DFT results

According to HSE06, FRb₃Se [Pm3̄m] has a computed direct band gap of 2.863 eV.

At the r2SCAN level, SrAu2PdGe [Imm2] shows an enthalpy of formation of -0.59 eV/atom.

At the r2SCAN level, TiMoCu [P4/nmm] (-0.75% biaxial strain in the (100) plane) shows a V/N of 14.3 Å3/atom.

According to PET-OMAD-S (machine-learned potential), zinc-blende InSb [F4̄3m] has a polycrystalline longitudinal elastic wave velocity v_l of 3.751 km s⁻¹, a transverse wave speed c_T in a polycrystalline solid of 2.032 km s⁻¹ and a Debye temperature Θ_D from the average sound velocity of 207.2 K. In the lab, it shows a longitudinal speed of sound of 3.7 km/s, a transverse speed of sound of 1.91 km/s (293 K) and a Debye temperature of 208 K (zincblende, from elastic constants, referred to 0 K).

At the PBEsol+D3(BJ) level, BaClSbSr [R3m] shows an average electron effective mass of 0.35 m_e.

According to PBEsol, the magnesium titanium fluoride MgTiF₆ [Fm3̄m] has a K_0 of 83 GPa.

At the PET-MAD-S 1.6 (machine-learned potential) level, Ag₄Au₂NbSe₈Ta [P4̄m2] shows an isotropic shear modulus μ (Hill approximation) of 13.56 GPa, a Hill-averaged Young's modulus of 34.38 GPa, an elastic stiffness coefficient c11 of 33.11 GPa, an elastic stiffness coefficient c12 of 17.88 GPa, an elastic stiffness coefficient c13 of 10.97 GPa and an elastic stiffness coefficient c33 of 88.66 GPa.

According to r2SCAN, RbIn2TlSe4 [P-6m2] has a V/N of 28.0 Å3/atom.

At the PBEsol on HSE06 bands + SOC level, the tin silicide SnSi₇ [P4̄m2] shows an isotropic average of the electron mobility at T = 300 K of 721.7 cm2/V·s, a 300 K electron mobility parallel to the basal plane of 1027 cm2/V·s, a c-axis electron mobility μ_n (300 K) of 110.2 cm2/V·s, a directionally averaged hole mobility at 300 K of 2641 cm2/V·s, a μ_h,ab (300 K) of 2783 cm2/V·s and a c-axis μ_p at 300 K of 2356 cm2/V·s.

According to PBEsol, the strontium palladium platinum oxide SrPdPt₂O₆ [Cmmm] (+3% (100) biaxial strain) has a V/N of 12.6 Å3/atom.

According to r2SCAN, MgHg2Zn2Te5 [R3m] has an average electron effective mass of 0.07 m_e.

According to HISS, Sc₂Se₂Te [Immm] (remark: doubtful) has an average electron effective mass of 0.54 m_e.

According to PET-OMAD-S (machine-learned potential), Cl₃Cs₂IPb [I4mm] has a V/N of 40.8 Å3/atom.

At the r2SCAN+D3(BJ) level, N [C2/c] (at 2 GPa) (remark: without LO-TO splitting) shows a highest Γ-point phonon frequency of 2500 cm-1. Experiment gives N2 (Pa-3) at ambient pressure a highest zone-centre phonon of 2328 cm⁻¹ (Raman).

According to PBEsol, the platinum germanide PtGe₂ [Pnnm] (uniaxial strain ε = +2.4% along [001]) has a lowest q = 0 optical phonon frequency ν_opt (minus sign if imaginary) of 73.54 cm-1.

At the PBEsol level, the barium strontium niobium oxide Ba₃SrNb₂O₉ [P3̄m1] (-1.5% (101̄0) biaxial strain) shows a lowest q = 0 optical phonon frequency ν_opt (minus sign if imaginary) of -118.9 cm-1.